* VHfCN (R3m): SevenNet-l3i5 (machine-learned potential) (remark: without LO-TO splitting) highest zone-center phonon frequency 661 cm-1
* LiBSe₂ (#156): LDA volume 17.2 Å³/atom
* In₃Cu₅O₄ (#8), -3% (010) biaxial strain: r2SCAN volume 15.5 Å³/atom
* BaSrTi2Se6 (P4/mmm), at 8 GPa: PBE change in volume -9.992 %
* Nowotny–Juza LiZnP, under uniaxial strain of +1% in the [001] direction, other dimensions fixed: PBEsol calculated band gap 1.12 eV; vs experiment: unstrained LiZnP (F-43m): band gap 2.04 eV (optical measurement at room temperature)
* wurtzite GaP (P63mc): PET-OMat-S (machine-learned potential) (remark: without LO-TO splitting) highest zone-center phonon frequency 349 cm-1; vs experiment: GaP (zinc blende, F-43m): highest zone-centre phonon 367.3 cm⁻¹ (300 K, Raman scattering)
* W₃MoO₁₂ (#123), -2% (110) biaxial strain: LDA volume 13.2 Å³/atom
* Ni₂NBr (#156): r²SCAN+rVV10 density of states within about 0.2 eV of the Fermi level 0.931 states/eV per atom
* LiAgCl2 (R-3m): r²SCAN+D3(BJ) mean electron effective mass 0.42 m_e
* Zn₂SSe (#115): PET-OMAD-S+D3(BJ) (machine-learned potential) formation energy -0.73 eV/atom
* Si₆GeC₅ (#157), uniaxial strain ∥ [112̄0]: +3%: LAK mean electron effective mass 0.33 m_e
* LaScIn₂O₆ (#155): MACE-MPA-0 (machine-learned potential) lowest optical phonon at the zone centre (negative if imaginary) -232.2 cm⁻¹
* pyrite-type CdSe₂ (#205): HSEsol calculated band gap 1.56 eV
* Sn₂SeCTe₅ (#156), in the Ge₂SeCTe₅ lattice: rev-vdW-DF2 mean distance to the nearest neighbour 2.804 Å
* GaAlSb2 (R3m): PBE0@PBE (remark: doubtful: the k-mesh, or the interpolation on it, may be too coarse) calculated band gap 1.49 eV
* PdNi₃ (#65), -3.6% (100) biaxial strain, out-of-plane dimension fixed: MACE-MPA-0 (machine-learned potential) energy relative to the unstrained cell 51.90 meV/atom, mean in-plane stress, positive in tension -21.05 GPa
* Y₃ScIn₂N₆ (#47): PET-MAD-S 1.6 (machine-learned potential) formation energy -1.32 eV/atom
* V₂O₅ (#65): PBE lattice constant a 3.640 Å, lattice constant b 12.31 Å, lattice constant c 3.642 Å, density 3.702 g/cm³, mean distance to the nearest neighbour 1.820 Å; vs experiment: V2O5 (orthorhombic, Pmmn): density 3.35 g/cm³ (theoretical density)
* chalcopyrite AgGaSe₂: LDA (remark: without LO-TO splitting) highest zone-center phonon frequency 250 cm-1; vs experiment: highest zone-centre phonon 254.8 cm⁻¹ (Raman scattering)
* Ni₄SeTe₃ (#99): rev-vdW-DF2 density of states within about 0.2 eV of the Fermi level 0.967 states/eV per atom
* MnMo2CoGe2 (P3m1): SevenNet-l3i5 (machine-learned potential) (remark: without LO-TO splitting) highest zone-center phonon frequency 237 cm-1
* BiSb₃Se₆, 2D form: HSE06@PBE ionization energy 5.87 eV
* Ru₄Ge₃C (#146): PBE formation energy 0.05 eV/atom
* ScSb₃Te₆, 2D form: PBE (remark: doubtful) ionization energy 5.24 eV